DFT results

Task: estimate the PET-MAD-S 1.6 (machine-learned potential) result for Zr4Mo2CN (P-3m1).
Answer: volume 16 Å³/atom

Q: What does r²SCAN give for AlSn2VO8 (I-4)?
A: The calculated band gap is 1.8 eV.

Task: estimate the GGA-PBE result for Pb2HfSnO6 (R3m) (remark: doubtful).
Answer: hole mass (harmonic mean over directions) 0.979 m_e

Task: estimate the GLLB-SC result for Al1 As1 Ga1 P1 (Pm) (-4.5% [010] uniaxial strain, lateral dimensions fixed).
Answer: hole mass (harmonic mean over directions) 0.266 m_e

Q: What does SevenNet-0 (machine-learned potential) give for Ba1 Hf3 O9 Sr2 (P-3m1) (remark: without LO-TO splitting)?
A: The top optical phonon is 795 cm-1.

Q: What does GGA-PBEsol give for Cr3GaO (Pm-3m)?
A: The density of states within about 0.2 eV of the Fermi level is 0.961 states/eV per atom, the shear modulus (Hill average) is 121.8 GPa, the Young's modulus (Hill average) is 313.6 GPa, the elastic constant C11 is 509.5 GPa, the elastic constant C12 is 112.8 GPa and the elastic constant C44 is 86.97 GPa.

Q: What does DFT-LDA give for vacancy-ordered double perovskite Rb2PtCl6?
A: The volume is 24 Å³/atom.
Experimentally, it has a volume of 26.81 Å³/atom (diffraction).

Q: What does PET-MAD-S 1.6 (machine-learned potential) give for CdZnO2 (P3m1)?
A: The volume is 14 Å³/atom.

Task: estimate the r²SCAN result for Fe1 O6 Ru1 Sr2 (P4/mmm).
Answer: density of states within about 0.2 eV of the Fermi level 0.217 states/eV per atom and largest spin moment on one atom 3.265 μB

Q: What does GGA-PBEsol give for CdS (P3m1) (+3% biaxial strain in the (0001) plane)?
A: The hole mass (harmonic mean over directions) is 0.326 m_e, the energy relative to the unstrained cell is 12.81 meV/atom and the mean in-plane stress, positive in tension is 2.878 GPa.
In experiments on unstrained CdS (phase not stated), the hole mass is 0.8 m_e (weighted average).

Task: estimate the GGA-PBEsol result for Co3 Ni1 Si8 (Pm-3m) (-1% uniaxial strain parallel to [110]).
Answer: density of states within about 0.4 eV of the Fermi level 0.291 states/eV per atom, energy relative to the unstrained cell 0.835 meV/atom and uniaxial stress, positive in tension -2.064 GPa

Task: estimate the HSE06@PBE result for Mg1 O2 Pb1 (P4mm) (using the MgSnO2 cell parameters).
Answer: calculated smallest direct gap 2.913 eV

Q: What does r²SCAN give for C2 Ga1 V1 (Cm) (+1.5% equibiaxial strain in (001))?
A: The mean electron mass is 1.20 m_e.

Q: What does PET-OMat-S+D3(BJ) (machine-learned potential) give for Br1 Cl2 Na3 (Immm)?
A: The bulk modulus is 26 GPa.

Q: What does GGA-PBEsol give for B11 ZrAg?
A: The lowest optical phonon at the zone centre (negative if imaginary) is 128.3 cm⁻¹.

Task: estimate the GGA-PBEsol result for O4 Si1 Sn1 (Ima2).
Answer: mean electron mass 0.73 m_e

Q: What does WC give for MgZnO2 (Pmn21) (-3% uniaxial strain along [010], other dimensions held)?
A: The calculated band gap is 1.8 eV.
In experiments on Mg0.5Zn0.5O (alloy), the band gap is 4.5 eV (film).

Task: estimate the GGA-PBEsol result for C2 Nb1 Si1 (R3m) (applied [11-20]–[1-100] shear of +5.4%).
Answer: density of states within about 0.2 eV of the Fermi level 0.472 states/eV per atom and mean Fermi velocity 3.328 10⁵ m/s

Task: estimate the MACE-MPA-0 (machine-learned potential) result for Co1 Fe1 Ni1 Pd1 (Pmmm) (remark: without LO-TO splitting).
Answer: top optical phonon 235 cm-1

Task: estimate the DFT-LDA result for As1 Ga4 N3 (P3m1) (+1.5% uniaxial strain parallel to [1-100]).
Answer: lattice constant a 3.341 Å, lattice constant c 11.24 Å, density 6.101 g/cm³, mean distance to the nearest neighbour 1.993 Å, shortest distance from As to its first shell of neighbours 2.296 Å and longest distance from As to its first shell of neighbours 2.459 Å

Task: estimate the revPBE result for a sheet of Nb2Se3S.
Answer: density of states within about 0.2 eV of the Fermi level 0.810 states/eV per atom

Q: What does PBE+D3(BJ) give for Mo1 S3 Se1 W1 (P3m1) (-4.5% equibiaxial strain in (0001)) (remark: without LO-TO splitting)?
A: The top optical phonon is 479 cm-1.

Q: What does GGA-PBEsol give for Mg2 N4 Si1 Sn1 (I-4) (4 GPa)?
A: The volume is 12 Å³/atom.

Task: estimate the GGA-PBEsol result for Mg1 Nb1 O6 Ta1 (P-421m) (biaxially strained by -3.6% in the (001) plane, cell otherwise fixed).
Answer: energy relative to the unstrained cell 42.32 meV/atom and mean in-plane stress, positive in tension -17.49 GPa